{"compound": "Ge3PbC4", "space_group": "P3m1", "method": "PBE+D3(BJ)", "density [g/cm³]": 6.103, "mean distance to the nearest neighbour [Å]": 1.969, "lattice constant a [Å]": 3.278, "lattice constant c [Å]": 13.83, "mean distance from the Pb site to its 3 nearest neighbours [Å]": 2.327}
{"compound": "In2SbAs", "space_group": "P1", "method": "PBE+D4", "volume [Å³/atom]": 32}
{"compound": "CuIn2GeO6", "space_group": "P-6m2", "system": "-1.2% biaxial strain in the (0001) plane", "method": "CHGNet 0.3.0 (machine-learned potential)", "energy relative to the unstrained cell [meV/atom]": 1.321, "mean in-plane stress, positive in tension [GPa]": -1.200}
{"compound": "Sc2SnHfO6", "space_group": "R-3", "system": "under an applied pressure of 3 GPa", "method": "PBEsol", "remark": "doubtful", "hole mass (harmonic mean over directions) [m_e]": 1.595}
{"compound": "TiGeO4", "space_group": "F-43m", "system": "under an applied pressure of 6 GPa", "method": "r2SCAN", "lowest optical phonon at the zone centre (negative if imaginary) [cm⁻¹]": -145.7}
{"compound": "In4GaAlP6", "space_group": "Cm", "method": "PET-OMAD-S (machine-learned potential)", "remark": "without LO-TO splitting", "top optical phonon [cm-1]": 400}
{"compound": "GeSb2Te4", "space_group": "R3m", "method": "HSE06", "computed band gap [eV]": 0.4}
{"compound": "Hf2Zr3O10", "space_group": "I4/mmm", "system": "+2% biaxial strain in the (001) plane", "method": "PBE", "strain normal to the (001) plane [%]": -0.655}
{"compound": "half-Heusler TiPtSn", "method": "HSE06", "computed band gap [eV]": 1.4}
{"compound": "CrTiZrN3", "space_group": "Imm2", "system": "(001) in-plane biaxial strain of +1%", "method": "PBE", "net moment [μB/atom]": 0.4}
{"compound": "Ti2Ni", "space_group": "Fd-3m", "method": "MEAM (force field)", "volume [Å³/atom]": 15, "measured": "volume 15.11 Å³/atom (diffraction)"}
{"compound": "Sr2TiNbO6", "space_group": "P4/mmm", "method": "MACE-MPA-0 (machine-learned potential)", "remark": "without LO-TO splitting", "top optical phonon [cm-1]": 562}
{"compound": "KTiOTe", "space_group": "Pmm2", "method": "PBE", "net moment [μB/atom]": 0.3}
{"compound": "InBPAs", "space_group": "Pmm2", "method": "LAK", "density of states within about 0.2 eV of the Fermi level [states/eV per atom]": 0.013}
{"compound": "NaYGe2O6", "space_group": "P4/mmm", "system": "under an applied pressure of 4 GPa", "method": "HSE06@PBE", "computed smallest direct gap [eV]": 3.885}
{"compound": "W2IrNi", "space_group": "Pmm2", "method": "PBEsol", "remark": "doubtful: it includes the strain energy of another functional's geometry", "energy of formation [eV/atom]": -0.1}